{"formula": "orthorhombic SiAs2", "xc": "r2SCAN+rVV10", "mean atomic volume [Å³/atom]": 23.3, "expt.": "SiAs2 (Pa-3): volume 18.21 Å³/atom (diffraction)"}
{"formula": "Cu2HgS2", "sg": "C2/m", "xc": "r2SCAN+rVV10", "mean atomic volume [Å³/atom]": 19.8}
{"formula": "La4Gd2Pb2C", "sg": "I4/mmm, no. 139", "xc": "PBEsol", "highest magnetic moment on any atom [μB]": 6.86, "saturation magnetisation μ_0M_s [T]": 0.00, "spin polarization ratio at the Fermi energy (absolute value) [%]": 0.0, "FM stabilisation energy against the most favourable competing order [meV per magnetic atom]": -18}
{"formula": "PdPt2I6", "sg": "Pnnm", "xc": "r2SCAN+rVV10", "ρ [g/cc]": 6.79, "cohesive energy [eV per atom]": 2.98}